Calculations on VTaTe<sub>4</sub> (space group P2/m) with MS2 yield a magnetic moment per atom of 0.3 μB per atom.
With PW91, we obtain for the (110) FeCoNi<sub>2</sub> surface (space group Pmmm) (8.0 Å thick layer) an E<sub>vac</sub> − E<sub>F</sub> of 4.9 eV.
With EAM (force field), we obtain for Ta<sub>4</sub>CoNi (space group I422) a volume per atom of 16 Å^3/atom.
Calculations on a neutral missing N atom (v<sub>N</sub>) (next to 5 Sc and 1 Y) in YSc<sub>4</sub>N<sub>5</sub> (space group I4/mmm) (vs. pure elements, 50 atoms/cell) with r2SCAN yield a defect formation energy of 3.7 eV.
Calculations on a neutral missing Ga atom (v<sub>Ga</sub>) (site 2 of 4) in Ga<sub>6</sub>SbBi<sub>5</sub> (space group Pmm2) (supercell size: 24 atoms) with r2SCAN yield a mean outward relaxation of the nearest neighbours around the defect of -0.314 Å and a maximum host-atom displacement Δr<sub>max</sub> of 0.386 Å.
With PBE, we obtain for a neutral missing In atom (v<sub>In</sub>) (site 1 of 2) in ordered In<sub>0.5</sub>Ga<sub>0.25</sub>Al<sub>0.25</sub>Sb (space group R3m) (vs. pure elements, 32 atoms/cell) (remark: doubtful) a defect formation energy of 2.0 eV.
With r2SCAN, we obtain for InSbSe<sub>3</sub> (space group C2/m) a computed energy band gap of 0.0 eV. Experiment gives InSbSe3 (Pnma) a band gap of 0.92 eV (optical measurement).
Calculations on a N-for-O substitution (N<sub>O</sub>) (4-fold site) in InAlO<sub>3</sub> (space group P6<sub>3</sub>/mmc) (on 1 of 18 sublattice sites) with PBEsol yield a total magnetization of the cell of 1 μ_B and a maximum atom-resolved spin moment of 0.384 μ_B.